First-principles data

1. Ag1 Hf1 Ta1 (space group P4/nmm): HSE03 average volume per atom 19.1 A^3/atom
2. Au2 Rh1 Sc1 (space group P4/mmm), -3% [110] uniaxial strain: DFT (r2SCAN) average volume per atom 16.4 A^3/atom
3. Au2Cu2SnBi (space group I4mm): MS1 average volume per atom 18.6 A^3/atom
4. B1 P1 (space group R3̄m): DFT-PBEsol average volume per atom 11.6 A^3/atom; vs lab value: B1 P1 (F-43m): volume = 11.68 Å³/atom (diffraction)
5. ordered BiTeSe₀.₅S₀.₅ (space group P1̄): DFT (r2SCAN) average volume per atom 32.1 A^3/atom
6. Ba2 Bi1 Nb1 O6 (space group C2/m), +1.6% [001] uniaxial strain: MACE-MPA-0+D3(BJ) (machine-learned potential) average volume per atom 16.2 A^3/atom
7. O2 Sn1 (space group Cc): hybrid DFT (HSE06) average volume per atom 23.4 A^3/atom; vs lab value: O2 Sn1 (P42/mnm): volume = 11.92 Å³/atom (diffraction)
8. Au1 Ba1 Ga1 Ge2 (space group I4̄m2): DFT-PBEsol average volume per atom 22.1 A^3/atom
9. NaPS2 (space group R3m): PET-OMAD-S (machine-learned potential) average volume per atom 18.4 A^3/atom
10. ordered Mg₀.₂₅Cd₀.₇₅Se₀.₂₅Te₀.₅S₀.₂₅ (space group Pm): WC average volume per atom 29.5 A^3/atom
11. Nb5 Pd1 (space group Cmmm), under biaxial strain of +2% in the (010) plane: DFT (r2SCAN) average volume per atom 17.8 A^3/atom
12. Ir1 Sr1 Zn1 (space group P6̄m2): DFT (r2SCAN) average volume per atom 22.9 A^3/atom
13. Co4 Gd1 Mn1 (space group F4̄3m): hybrid DFT (HSE06) (remark: not the ground state) average volume per atom 14.8 A^3/atom
14. NaLiH4O2BrI (space group Pm): DFT (r2SCAN) average volume per atom 15.8 A^3/atom
15. K2LiAlH6 (space group Fm-3m), at 1.5 GPa: DFT-PBEsol average volume per atom 10.9 A^3/atom
16. Pd3Zn (space group Pm-3m), +1.5% biaxial strain in the (001) plane: WC average volume per atom 14.4 A^3/atom